First-principles data

HSE06 run on Ge2Si3 [C2/m] finished: calculated smallest direct gap = 1.434 eV
SCAN run on Cd2P3I(001) [C2/c], slab thickness = 7.4 Å finished: calculated smallest direct gap = 0.441 eV [expt.: bulk Cd2P3I (Cc): band gap = 1.83 eV]
HSE06@PBE run on Al6SbP2As3(10-10) [P31m], slab thickness = 12.0 Å finished: calculated smallest direct gap = 2.200 eV
PBEsol run on AlSb(110) [F-43m], slab thickness = 19.6 Å finished: calculated smallest direct gap = 1.156 eV [expt.: bulk AlSb (zincblende, F-43m): smallest direct gap = 2.3 eV (0 K, at zone centre)]